formula  symmetry  case  expt.  theory  remark  result
SmRh2Ga7  I4/mmm  -  -  r²SCAN  -  density 7.77 g/cm³; energy above competing phases 85 meV/atom; states at Fermi level 0.49 per eV per atom
TaOCl2 (tantalum oxide dichloride)  Pmmn  -  -  HSE06  -  calculated band gap 1.82 eV
LiCaP  P4/nmm  -  -  an optimally tuned hybrid (PBE-based)  -  calculated excess of the least direct gap over the band gap, by the optimally tuned hybrid 0.08 eV; tuned share of exact exchange at short range 26.4 %; spread of the Wannier function that it's tuned on 3.07 Å²
PdSeS  C2/m  -  -  r²SCAN+rVV10  -  formation energy -0.29 eV per atom
Pm2Bi4O9  C2/m  -  -  r²SCAN  -  volume 15.4 Å³ per atom
Sm2Cu2Cd  P4/mbm  -  -  r²SCAN  -  density 8.17 g/cm³; energy above competing phases 11 meV/atom; states at Fermi level 0.90 per eV per atom
KAuP  P63/mmc  -  -  r²SCAN  -  density 5.85 g/cm³; cohesive energy 2.98 eV/atom; states at Fermi level 0.52 per eV per atom
Cr2ReO6  P-31m  -  -  r²SCAN  -  magnetic moment 0.11 μB per atom
LuMgSn  I4/mmm  -  -  r²SCAN  -  shear modulus 42 GPa; Young's modulus 103 GPa
post-perovskite manganese(III) oxide  Cmcm  -  Mn2O3 (Ia-3): cohesive energy = 2267.9 kJ/mol (enthalpy of atomisation at 298 K); Mn2O3 (α, Ia-3): density = 4.89 g/cm³ (298 K)  r²SCAN  -  density 5.61 g/cm³; energy above competing phases 92 meV/atom; cohesive energy 4.98 eV/atom
Cs2PtP2  C2/m  -  -  r²SCAN  -  volume 35.3 Å³ per atom
LiNd  Pm-3m  -  -  r²SCAN  -  density 4.42 g/cm³; states at Fermi level 1.075 per eV per atom
MgCoFe4O8  F-43m  start: HSE06  -  DFT (HSE06)  -  band gap of the HSE06 run from which G0W0 starts 1.86 eV
LiCuSnBr6  R3  -  -  HSEsol  -  magnetic moment 0.00 μB per atom
U3N4S  R-3m  -  -  HSE06  -  volume 15.1 Å³ per atom
Ni9O8F2  C2/m  -  -  r²SCAN+U  -  formation energy -1.37 eV per atom
BaAl2O4 (barium aluminate)  Ama2  -  BaAl2O4 (P6322): volume = 14.82 Å³/atom (diffraction)  r²SCAN  -  volume 14.8 Å³ per atom
Os3Be7B7  Cm  -  -  r²SCAN  -  density 8.64 g/cm³; cohesive energy 5.64 eV/atom; states at Fermi level 0.17 per eV per atom
GaGe2As3  R3m  -  -  r²SCAN+D4  -  magnetic moment 0.00 μB per atom
InSiTe3  P-31m  -  -  r²SCAN+rVV10  -  volume 31.3 Å³ per atom
BaLu2ZnO5  Imm2  -  -  r²SCAN  -  formation energy -3.11 eV per atom
MoN2 (molybdenum dinitride)  P-6m2  -  -  HSE06  -  calculated band gap 1.25 eV
SmRh2Al3  P6/mmm  -  -  PBE  -  formation energy -0.85 eV per atom
TlPrHg2Te4  P-3m1  -  -  r²SCAN+rVV10  -  density 7.33 g/cm³
TmMg3  R-3m  -  -  PBE  -  formation energy -0.03 eV per atom
Mn2Fe2GaN5  C2  -  -  r²SCAN  the magnetic order is undecided  magnetic moment 0.00 μB per atom
KMgH3 (potassium magnesium hydride)  Pm-3m  -  volume = 13.04 Å³/atom (diffraction)  r²SCAN  -  volume 12.7 Å³ per atom
Sr2MgH6  P-3m1  non-spin-polarized  -  r²SCAN  -  density 3.15 g/cm³; cohesive energy 2.69 eV/atom
HfNF  Cc  -  -  r²SCAN  -  volume 14.2 Å³ per atom
cubic double perovskite strontium aluminum niobate  -  -  -  r²SCAN  -  density 5.50 g/cm³; energy above competing phases -48 meV/atom; cohesive energy 6.36 eV/atom
ScAu2  I4/mmm  -  -  PBE  -  volume 18.7 Å³ per atom
trirutile nickel antimonate  -  -  -  PBEsol+DMFT at 600 K  -  magnetic ions' share of the states at the poorer edge of that gap 0.0 %